Computed values

formula; space group; system; functional; remark; result; observed
Ni3PdTi2HfAs4; Pm; -; vdW-DF; doubtful: it includes the strain energy of another functional's geometry; energy of formation -0.54 eV per atom; -
wurtzite boron monophosphide; -; +2.25% shear, axes [1-100] and [11-20]; PET-OMat-S (machine-learned potential); -; "energy relative to the unstrained cell 2.923 meV/atom; shear stress 3.566 GPa"; -
Ti2Hf3S5Se5; Cm; -; HSE06+D3(BJ); -; calculated smallest direct gap 0.707 eV; -
MnTiO3-II; -; -; LDA+U; -; largest spin moment on one atom 4.086 μB; ordered moment = 3.9 μB (for Mn, 2 K, neutron diffraction)
GaIn2TeSe2; Cm; -1% [100] uniaxial strain; rev-vdW-DF2; -; volume 30.1 Å³ per atom; -
YSbCu2Te4; P2/m; -; r²SCAN; -; calculated band gap 1.23 eV; -
Ru2Sc4Li; R-3m; -; GGA-PBEsol; -; energy of formation -0.31 eV per atom; -
ZnZrMg; P4/nmm; -; r2SCAN+rVV10; -; volume 19.3 Å³ per atom; -
Pb3Al2La2Ge; P3m1; -0.8% [11-20] uniaxial strain; WC; -; calculated band gap 0.00 eV; -
Sn4Rh; P3121; -; PET-OMAD-S (machine-learned potential); -; volume 22.7 Å³ per atom; -
PbSe; Pm-3m; at 4 GPa; SCAN; -; volume 24.7 Å³ per atom; PbSe (Fm-3m) at ambient pressure: volume = 28.45 Å³/atom (120 K, diffraction)
ScRbS2; P63/mmc; -; r2SCAN+D3(BJ)+SOC; -; mean electron mass 0.68 electron masses; -
Hg3SnS4; P-43m; -; BLYP; -; "lowest optical phonon at the zone centre (negative if imaginary) 20.68 cm⁻¹; birefringence (extraordinary less ordinary index) 0.000"; -
K3NbO4; I-42m; -; SevenNet-l3i5 (machine-learned potential); -; energy of formation -2.16 eV per atom; -
Zr2Ta2S6TeSe; Cm; -; GGA-PBEsol; -; calculated band gap 0.00 eV; -
Cd2PbSnBr4I4; P-1; -; r2SCAN+rVV10; -; mean electron mass 0.60 electron masses; -